{"formula": "NiGa2S4", "sg": "C2", "measured": "NiGa2S4 (P-3m1): smallest direct gap = 1.71 eV (0 K, direct absorption edge against temperature)", "xc": "HSE", "computed smallest valence-to-conduction band separation at the same k-point [eV]": 2.30}
{"formula": "monoclinic C4H6O4Zn", "sg": "P2_1/c", "xc": "HSE", "computed smallest valence-to-conduction band separation at the same k-point [eV]": 6.97, "computed E_gap with SO coupling [eV]": 6.92}
{"formula": "rhombohedral ThPa3O8", "sg": "R-3m", "xc": "HSE", "computed smallest valence-to-conduction band separation at the same k-point [eV]": 1.59}
{"formula": "monoclinic YCuS2", "sg": "P2_1/c", "xc": "HSE", "computed smallest valence-to-conduction band separation at the same k-point [eV]": 2.25, "computed E_gap with SO coupling [eV]": 2.25}
{"formula": "monoclinic Rb2Ag(SCN)3", "sg": "P2_1/c", "xc": "r²SCAN", "computed smallest valence-to-conduction band separation at the same k-point [eV]": 3.58}
{"formula": "tetragonal AgAuGa2S4", "sg": "I-4", "xc": "r²SCAN", "computed smallest valence-to-conduction band separation at the same k-point [eV]": 0.93, "computed E_gap with SO coupling [eV]": 0.86}
{"formula": "orthorhombic CaAl2S4", "sg": "Fddd", "measured": "band gap = 4.63 eV (single crystal, 300 K, optical energy gap)", "xc": "HSE", "computed smallest valence-to-conduction band separation at the same k-point [eV]": 4.72, "computed E_gap with SO coupling [eV]": 4.58}
{"formula": "tetragonal Na2HgSiS4", "sg": "I-4", "xc": "HSE", "computed smallest valence-to-conduction band separation at the same k-point [eV]": 3.52, "computed E_gap with SO coupling [eV]": 3.25, "computed min. direct gap (incl. SOC) [eV]": 3.51}
{"formula": "Sc(H2PO4)3", "sg": "R3c", "xc": "r²SCAN", "computed smallest valence-to-conduction band separation at the same k-point [eV]": 6.15}
{"formula": "rhombohedral RaGa2As2O7", "sg": "R32", "xc": "r²SCAN", "computed smallest valence-to-conduction band separation at the same k-point [eV]": 4.71, "computed E_gap with SO coupling [eV]": 4.60}
{"formula": "orthorhombic SiP2", "sg": "Pnma", "measured": "smallest direct gap = 2.26 eV (orthorhombic layered, polarisation-resolved reflectance contrast), optical gap = 2.06 eV (5.5 K, A-exciton photoluminescence)", "xc": "HSE", "computed smallest valence-to-conduction band separation at the same k-point [eV]": 2.02, "computed E_gap with SO coupling [eV]": 2.00}
{"formula": "Ba(NH3)(BH4)2", "sg": "Pnma", "xc": "HSE", "computed smallest valence-to-conduction band separation at the same k-point [eV]": 7.32, "computed E_gap with SO coupling [eV]": 7.27}
{"formula": "Sr2FeInO5", "sg": "Cmc21", "xc": "HSE", "computed smallest valence-to-conduction band separation at the same k-point [eV]": 4.29}
{"formula": "triclinic CsSn2VF8", "sg": "P-1", "xc": "HSE", "computed smallest valence-to-conduction band separation at the same k-point [eV]": 3.44, "computed E_gap with SO coupling [eV]": 3.41}
{"formula": "Sr2Ni(SeO3)2Cl2", "sg": "P21/c", "xc": "HSE", "computed smallest valence-to-conduction band separation at the same k-point [eV]": 5.00}
{"formula": "orthorhombic BaGa4Se7", "sg": "Pmn2_1", "measured": "BaGa4Se7 (Pc): band gap = 2.73 eV, band gap = 2.64 eV", "xc": "HSE", "computed smallest valence-to-conduction band separation at the same k-point [eV]": 2.70, "computed E_gap with SO coupling [eV]": 2.64}
{"formula": "trigonal TlBaCrCl6", "sg": "P-31c", "xc": "r2SCAN+U+rVV10", "computed smallest valence-to-conduction band separation at the same k-point [eV]": 2.32, "computed E_gap with SO coupling [eV]": 2.26}
{"formula": "triclinic C4H6N14Ni", "sg": "P-1", "xc": "HSE", "computed smallest valence-to-conduction band separation at the same k-point [eV]": 4.42}
{"formula": "monoclinic RbBiMnSe3", "sg": "P2_1/m", "xc": "HSE", "computed smallest valence-to-conduction band separation at the same k-point [eV]": 2.35, "computed E_gap with SO coupling [eV]": 1.67}
{"formula": "triclinic C20H24N4O6", "sg": "P-1", "xc": "HSE", "computed smallest valence-to-conduction band separation at the same k-point [eV]": 4.43, "computed E_gap with SO coupling [eV]": 4.36}
{"formula": "orthorhombic Ca2CrO4", "sg": "Pna2_1", "xc": "HSE", "computed smallest valence-to-conduction band separation at the same k-point [eV]": 3.64}
{"formula": "trigonal CsNiRhF6", "sg": "P312", "xc": "HSE", "computed smallest valence-to-conduction band separation at the same k-point [eV]": 4.63}
{"formula": "KCoTiSe3", "sg": "P21/m", "xc": "HSE", "computed smallest valence-to-conduction band separation at the same k-point [eV]": 0.94}
{"formula": "ZnFeI4", "sg": "I-4", "xc": "HSE", "computed smallest valence-to-conduction band separation at the same k-point [eV]": 3.19, "computed E_gap with SO coupling [eV]": 2.96}